Simulation summary

| crystal | symmetry | system | theory | remark | result | lab value |
|---|---|---|---|---|---|---|
| Cs2SBrF6 | Fm-3m | - | PET-MAD-S 1.6 (machine-learned potential) | - | longitudinal speed of sound in a polycrystal 2.671 km/s; transverse speed of sound in a polycrystal 1.421 km/s; elastic Debye temperature 169.1 K | - |
| TiZnCl₆ | R3̄, rhombohedral | - | DFT-LDA | - | theoretical band gap 1.59 eV | - |
| face-centered cubic platinum | - | - | r²SCAN | - | bulk modulus 274 GPa | bulk modulus = 278.3 GPa (300 K) |
| rock-salt LaSb | Fm-3m | - | revPBE+D3(BJ)-ATM | doubtful | density of states within about 0.2 eV of the Fermi level 0.144 states/eV per atom | - |
| TiHfSi₂ | Pmc2₁, orthorhombic | uniaxial ε_[010] = -3%, ε⊥ = 0 | GGA-PBEsol | - | mean distance to the nearest neighbour 2.488 Å; shortest distance from Ti to its first shell of neighbours 2.587 Å; longest distance from Ti to its first shell of neighbours 2.754 Å | - |
| GeTi₃O₈ | C2, monoclinic | - | PET-OMat-S (machine-learned potential) | - | volume 24.0 Å³ per atom | - |
| TiZr₂HfO₈ | Cm, monoclinic | under 4 GPa pressure | GGA-PBE | - | volume 13.5 Å³ per atom | - |
| FePtNi4 | P3m1 | +0.5% biaxial strain in the (0001) plane | GGA-PBE | - | net moment 0.90 μB per atom | - |
| TiSiC₂ | P3m1, trigonal | - | GGA-PBE | - | theoretical band gap 1.08 eV | - |
| HfZrO₄ (HZO) | P2₁/c, monoclinic | - | GGA-PBE | - | theoretical band gap 3.70 eV | - |
| ZnCd₂MgO₄ | P3m1, trigonal | (0001)-plane biaxial strain: -1.5% | GGA-PBEsol | - | volume 13.8 Å³ per atom | - |
| ScAgPBr | R3m, rhombohedral | - | GGA-PBE | - | hole mass (harmonic mean over directions) 0.750 m_e; elastic constant C11 88.49 GPa; elastic constant C12 21.76 GPa; elastic constant C13 2.03 GPa; elastic constant C33 10.43 GPa | - |
| ScCdInO4 | R3m | +0.8% biaxial strain in the (0001) plane | GGA-PBEsol | - | lattice constant a 3.483 Å; lattice constant c 27.67 Å; density 5.762 g/cm³; mean distance to the nearest neighbour 2.115 Å; shortest distance from In to its first shell of neighbours 2.237 Å; longest distance from In to its first shell of neighbours 2.253 Å | - |
| HFeSe₂ | P1̄, triclinic | - | GGA-PBEsol | - | energy of formation -0.10 eV per atom | - |
| ZnMgO₂ | P3m1, trigonal | uniaxially strained by -1.5% along [0001] | HSE06@PBE | - | theoretical smallest direct gap 3.616 eV | ZnMgO2 (alloy, P63mc): band gap = 4.5 eV (film) |
| MoSeTe | P6̄m2, hexagonal | - | PBE+D3(BJ) | doubtful | mean electron mass 0.48 electron masses | - |